DFT-HSE06 gives Ti3Po2O10 (Pbcn) a theoretical least direct gap of 3.85 eV, a theoretical band gap with spin-orbit coupling of 3.21 eV, a density of 6.78 g/cm³ and an energy above competing phases of 28 meV/atom.

DFT-HSE06 predicts that Ga4InN5 (I-4) has a theoretical least direct gap of 2.35 eV, a density of 6.36 g/cm³ and an energy above competing phases of 46 meV/atom. Experiment gives Ga4InN5 (alloy, P63mc) a band gap of 2.58 eV (film, 51 nm, band-edge photoluminescence peak).

DFT-HSE06 predicts that CsLu(SeO3)Br2 (P21/c) has a theoretical least direct gap of 5.62 eV, a theoretical band gap with spin-orbit coupling of 5.48 eV, a density of 4.60 g/cm³ and an energy above competing phases of 4 meV/atom.

DFT-HSE06 predicts that MoIn6O12 (R-3) has a theoretical least direct gap of 3.18 eV.

DFT-HSE06 predicts that pseudowollastonite-type SrGeO3 (C2/c) has a theoretical least direct gap of 5.34 eV. Experiment gives SrGeO3 (cubic perovskite, Pm-3m) a smallest direct gap of 3.5 eV.

DFT-HSE06 gives NaAlAs4 (Pnma) a theoretical least direct gap of 0.78 eV.

DFT-HSE06 predicts that Heusler AlVFe2 has a theoretical least direct gap of 1.37 eV.

DFT-HSE06 predicts that BeNa6O4 (P63mc) has a theoretical least direct gap of 3.65 eV.

DFT-r2SCAN predicts that WHg2O5 (P1) has a theoretical least direct gap of 2.88 eV and a theoretical band gap with spin-orbit coupling of 2.39 eV.

DFT-HSE06 gives LiRb3Cl4 (R-3c) a theoretical least direct gap of 6.15 eV.

r²SCAN+rVV10 predicts that Mg2CaP2 (P-3m1) has a theoretical least direct gap of 2.78 eV.

HSE06+D3 predicts that In2Se3 (R-3m) has a theoretical least direct gap of 0.94 eV, a density of 6.42 g/cm³ and an energy above competing phases of -21 meV/atom. Measurements on In2Se3 (R-3m) find a smallest direct gap of 1.16 eV (β, in the basal plane, 300 K, E perpendicular to c, absorption). Measurements on In2Se3 (hexagonal) find a density of 5.8 g/cm³ (298 K).

DFT-HSE06 predicts that BiAuNa4 (I41/amd) has a theoretical least direct gap of 0.70 eV.

DFT-HSE06 gives TaOCl2 (C2/m) a theoretical least direct gap of 1.91 eV.

DFT-HSE06 gives TiO2 (P-31m) a theoretical least direct gap of 3.50 eV, a density of 4.34 g/cm³ and an energy above competing phases of 88 meV/atom. Experiment gives TiO2 (anatase, I41/amd) a smallest direct gap of 3.5 eV. Experiment gives TiO2 (rutile, P42/mnm) a density of 4.23 g/cm³ (from specific gravity).

DFT-HSE06 predicts that ScY5N6 (C2/m) has a theoretical least direct gap of 1.56 eV, a density of 5.66 g/cm³ and an energy above competing phases of 35 meV/atom.

HSEsol gives AgSi2P3 (Cmc21) a theoretical least direct gap of 1.79 eV, a theoretical band gap with spin-orbit coupling of 1.71 eV, a density of 3.74 g/cm³ and an energy above competing phases of 1 meV/atom.

DFT-HSE06 gives BSO4F (P3) a theoretical least direct gap of 9.05 eV.

DFT-HSE06 predicts that Ge3Si (P3m1) has a theoretical least direct gap of 0.66 eV.

DFT-HSE06 gives Sn4CuNi4Ti3Sc2Sb (Imm2) a theoretical least direct gap of 0.56 eV.

DFT-HSE06 predicts that Lu2Si2O7 (P41212) has a theoretical least direct gap of 7.14 eV. In experiments on Lu2Si2O7 (C2/m), the optical gap is 7.15 eV (10 K, exciton peak in synchrotron VUV luminescence excitation).

DFT-HSE06 predicts that CdCs2SiSe4 (Pca21) has a theoretical least direct gap of 2.98 eV.

DFT-HSE06 predicts that GaPt2AsS2 (P21) has a theoretical least direct gap of 0.84 eV, a density of 9.77 g/cm³ and an energy above competing phases of 60 meV/atom.

r²SCAN+U gives TiAlBO5 (Pnnm) (treated as non-magnetic) a theoretical least direct gap of 2.35 eV.